PBE predicts that a 2D sheet of PdNb2Se3S3 has a formation energy from the elements of -0.77 eV/atom.
r2SCAN predicts that mercury gallium telluride (space group #121) has a formation energy from the elements of -0.36 eV/atom.
MACE-MPA-0 (machine-learned potential) gives zinc silicon nitride (space group #166) a formation energy from the elements of -0.34 eV/atom.
PBEsol predicts that Li4SeS3 (space group #156) has a formation energy from the elements of -0.94 eV/atom.
PBE predicts that Ru2HgSi (space group P4/mmm) (remark: doubtful: it includes the strain energy of another functional's geometry) has a formation energy from the elements of -0.06 eV/atom.
LDA gives Sn4Se3S5 (space group #8) (remark: doubtful: it includes the strain energy of another functional's geometry) a formation energy from the elements of -0.46 eV/atom.
r2SCAN+rVV10 predicts that ZrTa2Si9C12 (space group #157) (remark: doubtful: it includes the strain energy of another functional's geometry) has a formation energy from the elements of -0.15 eV/atom.
PW91 gives strontium hydride bromide (space group #129) (remark: doubtful: it includes the strain energy of another functional's geometry) a formation energy from the elements of -1.47 eV/atom.
r2SCAN predicts that LiMg2Ag3 (space group #164) has a formation energy from the elements of -0.20 eV/atom.
In the lab, TiSi2 (Fddd) shows a formation enthalpy of -160 kJ/mol (mass spectrometry). RPBE gives C54 titanium disilicide (remark: doubtful: it includes the strain energy of another functional's geometry) a formation energy from the elements of -0.51 eV/atom.
In the lab, RbCl (Fm-3m) shows a formation enthalpy of -105.9 kcal/mol (298 K). SevenNet-l3i5 (machine-learned potential) gives rock-salt rubidium chloride (space group #225) a formation energy from the elements of -1.99 eV/atom.
r2SCAN predicts that MoSeTe (space group #186) (remark: doubtful: it includes the strain energy of another functional's geometry) has a formation energy from the elements of -0.50 eV/atom.
PBEsol gives SnHfSiO6 (space group #3) a formation energy from the elements of -2.44 eV/atom.
PBEsol gives AgFeAs (space group #129) a formation energy from the elements of -0.05 eV/atom.
PBEsol predicts that Y2Sc5InN8 (space group C222) has a formation energy from the elements of -1.71 eV/atom.
PBE gives Cs3RbWSeO6 (space group #143) (remark: doubtful: it includes the strain energy of another functional's geometry) a formation energy from the elements of -1.60 eV/atom.
LDA predicts that Hf2ZrTa3N6 (space group #156) (remark: doubtful: it includes the strain energy of another functional's geometry) has a formation energy from the elements of -1.80 eV/atom.
SevenNet-l3i5 (machine-learned potential) gives BaSrLiReO6 (space group #216) a formation energy from the elements of -2.32 eV/atom.
r2SCAN predicts that VMoWNbO8 (space group #47) (remark: doubtful) has a formation energy from the elements of -2.34 eV/atom.
PBE gives Sn8Sb4Br3Cl (space group #166) a formation energy from the elements of -0.29 eV/atom.
PBE+D3(BJ) predicts that Bi2Sb2SSe5 (space group #6) has a formation energy from the elements of -0.34 eV/atom.
LDA predicts that Hf3VO8 (space group #21) (remark: doubtful: it includes the strain energy of another functional's geometry) has a formation energy from the elements of -3.47 eV/atom.
SevenNet-0 (machine-learned potential) predicts that TaWMo (space group #65) has a formation energy from the elements of -0.21 eV/atom.
PET-OMAD-S (machine-learned potential) gives Mo6IrCu (space group #123) (remark: doubtful: it relaxed to a cell whose proportions differ from the given one's by over 8%) a formation energy from the elements of 0.11 eV/atom.